DFT results

When ZrIr2Zn in #123 is calculated with DFT (r2SCAN), the lattice parameter along the a axis is 4.172 Å, the cell parameter along the c axis is 3.564 Å, the density ρ is 14.49 g/cc and the average nearest-neighbour interatomic distance is 2.743 Å.

We ran BLYP on copper(I) tetracyanoborate in #215 and found that its V/N is 16 A^3/atom.

When orthorhombic ruthenium diboride is calculated with DFT (PBEsol), the theoretical bandgap is 0.0 eV. Experiment gives it a band gap of 0 eV (a metal, no gap).

When AgAsSnS4 in Imma is calculated with PET-OMAD-S (machine-learned potential), the G_VRH is 19.72 GPa, the Young's modulus (Voigt–Reuss–Hill average) is 53.95 GPa, the ν_VRH is 0.368, the speed of sound (longitudinal, polycrystalline) is 4.472 km/s, the polycrystalline transverse sound velocity is 2.044 km/s and the Debye temperature derived from elastic moduli is 246.3 K.

When Hf2VMo2 in #166 is calculated with SCAN+rVV10, the average DOS within approximately ±0.2 eV of the Fermi level is 1.027 states/eV per atom.

When CaInAlS4 in Cmcm is calculated with r2SCAN+rVV10, the V/N is 24 A^3/atom.

When Au2PtIn in #139 is calculated with DFT (r2SCAN), the room-temperature resistivity is 13 uOhm cm.

We ran hybrid DFT (HSE06) on Mg2CuI6 in #12 and found that its average DOS within approximately ±0.2 eV of the Fermi level is 0.571 states/eV per atom.

We ran PET-MAD-S 1.6 (machine-learned potential) on HfPt2In in #123 (remark: doubtful: it relaxed to a cell whose proportions differ from the given one's by over 8%) and found that its formation energy per atom is -0.9 eV/atom.

When Sc3CuIn2 in P4/mmm is calculated with DFT (r2SCAN), the V/N is 21 A^3/atom.

We ran PET-OMat-S (machine-learned potential) on zinc orthosilicate-III in #62 (-0.5% biaxial strain in the (010) plane) and found that its strain energy E_s is 0.289 meV per atom and its average in-plane stress (σ_xx + σ_yy)/2 (tensile > 0) is -0.689 GPa.

When Al4N2PAs in #160 is calculated with DFT (LDA) (remark: doubtful: it includes the strain energy of another functional's geometry), the formation energy per atom is -0.8 eV/atom.